Simulation summary

Calculations on N3NbSr2 [C2/c, no. 15] with r²SCAN yield a computed band gap of 2.74 eV.
With r²SCAN+SOC, we obtain for a (110)-oriented surface of Ge4MoTi [F222, no. 22] (6.4 Å thick) a computed band gap of 0.00 eV.
Calculations on the (0001) surface of CsMo3S3 [P63/m] (4.4 Å film) with DFT-LDA yield a computed band gap of 0.22 eV.
Calculations on a (101)-oriented surface of tetragonal STl [I4/mcm, no. 140] (7.7 Å thick) with GGA-PBEsol yield a computed band gap of 1.02 eV. Measurements on bulk STl (I4/mcm) find a band gap of 0.96 eV (single crystal, thermal gap from intrinsic conductivity normal to the cleavage plane).
Calculations on lithium niobate-type MgO3Ti with HSE yield a computed band gap of 5.18 eV. In experiments on MgO3Ti (R-3), the band gap is 3.7 eV (298 K).
With HSE, we obtain for C2Mn4PtV [Immm, no. 71] a computed band gap of 0.00 eV.
With HSE12, we obtain for the (010) surface of HfZr2MoC4 [C2/m] (8.1 Å film) a computed band gap of 0.00 eV.
With HSE, we obtain for a (110)-oriented surface of CoCu4Pt5 [P4/mmm, no. 123] (7.7 Å thick) a computed band gap of 0.00 eV.
Calculations on a (10-10)-oriented surface of Pd3Ta [P63/mmc, no. 194] (14.2 Å thick) with HSE03 yield a computed band gap of 0.00 eV.
With HISS+SOC, we obtain for Au2PdSb2Sn2 [C2/m, no. 12] a computed band gap of 0.00 eV.
With HSE, we obtain for AlGa2InMn2 [Amm2, no. 38] a computed band gap of 0.00 eV.
Calculations on BaInPd [C2/m, no. 12] with HISS yield a computed band gap of 0.00 eV.